At the r2SCAN+U level, Sr4Mn2O7 (Amm2) shows a D_calc of 4.95 g/cc and a density of states at the Fermi level of 0.056 per eV per atom.
At the GW (G0W0 from r2SCAN) level, dilithium metasilicate (Li2SiO3) (Cmc2_1) shows a calculated band gap of 8.99 eV.
At the r2SCAN+U+rVV10 level, CrTiO3 (Ibca) shows a magnetization M of 0.80 μ_B/atom.
At the HSE06 hybrid DFT level, Ru2SeS3 (P2_1) shows a calculated band gap of 1.49 eV.
At the HSE06 hybrid DFT level, Rb3NiO2(O2)2 (P-1) shows a HSE06 band gap of 2.26 eV.
According to r2SCAN meta-GGA, NaBi2FeS5 (Cccm) has a calculated min. direct gap of 0.62 eV.
According to DFT (PBE), TiFe3N (P4/mmm) has a largest atomic magnetic moment of 2.57 Bohr magnetons, a saturation magnetization of 1.44 T, an unsigned degree of spin polarisation at E_F of 32 % and an energy by which FM order is favored over the best competing order of 67 meV per magnetic atom.
According to r2SCAN meta-GGA, La3C14 (C2/m) has a magnetization M of 0.00 μ_B/atom.
According to r2SCAN meta-GGA, ThZr2O6 (P-31m) has a volume per atom of 14.3 Å3/atom.
At the r2SCAN meta-GGA level, MgNi4B (P6/mmm) shows a D_calc of 6.58 g/cc, a cohesive energy of 4.59 eV per atom and a density of states at the Fermi level of 0.60 per eV per atom.
At the a fit to the RPA's screening (on r2SCAN's bands) level, Na2GeP2 (Ibam) shows a range-separation parameter of 1.11 Å⁻¹.
At the DFT (PBE) level, Ca3IrN3 (Cmcm) shows an E_f of -0.67 eV per atom.
According to DFT (PBE), Nb5Si3 (I4/mcm) has a D_calc of 7.07 g/cc, a ΔE vs. competing phases of 34 meV/atom, a cohesive energy of 6.73 eV per atom and a density of states at the Fermi level of 0.50 per eV per atom. Experiment gives it a density of 7.16 g/cm³.
According to r2SCAN meta-GGA, Tl2CdPdCl6 (I4/mmm) has a magnetization M of 0.00 μ_B/atom.
According to DFT (PBE), Li2CrCl4 (Cmmm) has a volume per atom of 20.6 Å3/atom. When Li2CrCl4 (C2/c) is measured, the volume is 20.39 Å³/atom (diffraction).
At the DFT (PBE) level, LiCaAuGe (F-43m) shows a magnetization M of 0.00 μ_B/atom.
According to r2SCAN meta-GGA, CaLaF5 (I4_1md) has a calculated band gap of 6.62 eV.
According to a study of an altermagnet's splitting in HSE06 (with r2SCAN+U's k-mesh correction), Ba4Cu3CrO8 (P4_2/mmc) (remark: from a coarse k-mesh) has a mean AM spin splitting at the HSE06 level of 0.026 eV.
According to r2SCAN meta-GGA, K3Ni6Ge2P4 (Cm) has a volume per atom of 19.7 Å3/atom.
According to DFT (PBE), caesium uranate (Cs2UO4) (I4/mmm) has a D_calc of 6.26 g/cc, a ΔE vs. competing phases of -97 meV/atom and a cohesive energy of 5.51 eV per atom. In experiments on Cs2UO4 (I4/mmm), the density is 6.59 g/cm³ (ceramic, 298 K, theoretical density from X-ray lattice parameters, spark plasma sintered sample, powder XRD).
At the r2SCAN meta-GGA level, Cs3Pb3Bi (Cm) shows an E_f of -0.40 eV per atom.
At the r2SCAN+U level, AlCrO3 (R-3) shows a magnetization M of 0.00 μ_B/atom.
According to r2SCAN meta-GGA, NbO2F (P3m1) has a calculated min. direct gap of 3.38 eV. As measured, NbO2F (alloy, Pm-3m) has a band gap of 3.2 eV.
According to a learned potential, quasi-harmonic to first order, on a structure that the potential relaxed and DFT didn't, LiNi2H3 (C2/c) has a MLIP-predicted CLTE at T = 300 K, averaged over the three axes of 30.2 ×10⁻⁶ K⁻¹, a Grüneisen parameter γ at 300 K (MLIP) of 2.50 and a thermal pressure coefficient αK_T at 300 K (MLIP) of 9.53 MPa/K.
At the r2SCAN meta-GGA level, CoNi3Zn2Al2 (P4/mmm) shows a D_calc of 7.55 g/cc, a ΔE vs. competing phases of 10 meV/atom, a cohesive energy of 4.02 eV per atom and a density of states at the Fermi level of 0.47 per eV per atom.
According to DFT (PBE), YZn12 (I4/mmm) has a D_calc of 7.09 g/cc, a ΔE vs. competing phases of -6 meV/atom, a cohesive energy of 1.53 eV per atom and a density of states at the Fermi level of 0.20 per eV per atom.
According to r2SCAN meta-GGA, LaRu2P2 (I4/mmm) has a D_calc of 7.53 g/cc, a cohesive energy of 5.81 eV per atom and a density of states at the Fermi level of 0.54 per eV per atom.
According to Boltzmann equation in r2SCAN+rVV10, CsPbI3 (Cmcm) (temperature: 200) has a r2SCAN BTE lattice thermal conductivity at 200 K, averaged over x, y and z of 0.68 W/m·K, a smallest eigenvalue of the κ_L tensor at 200 K (r2SCAN-BTE) of 0.43 W/m·K, a lattice thermal conductivity anisotropy ratio κ_max/κ_min at 200 K (BTE, r2SCAN) of 1.93, a r2SCAN BTE mode-averaged phonon linewidth normalized by frequency at 200 K of 3.9 % and a coherence fraction κ_C/(κ_P + κ_C) at 200 K from r2SCAN BTE calculations of 15 %.
At the HSE06 hybrid DFT level, KBiTi2O6 (P4mm) shows a calculated band gap of 3.70 eV. When K0.5Bi0.5TiO3 (alloy, P4mm) is measured, the optical gap is 3.01 eV (ceramic, direct, UV-visible).
According to r2SCAN+rVV10, CsCoO2 (I-42d) has a largest atomic magnetic moment of 2.53 Bohr magnetons, a saturation magnetization of 0.00 T and an energy by which FM order is favored over the best competing order of -255.8 meV per magnetic atom. In the lab, CsCoO2 (Cmce) shows an ordered moment of 2.628 μB (for Co, 300 K, neutron powder diffraction).
At the r2SCAN meta-GGA level, CeNi4Ga (Cmmm) shows a D_calc of 8.81 g/cc, a ΔE vs. competing phases of -21 meV/atom, a cohesive energy of 4.68 eV per atom and a density of states at the Fermi level of 0.90 per eV per atom.
According to r2SCAN meta-GGA, CdGaAlTe4 (Pc) has a calculated band gap of 1.77 eV.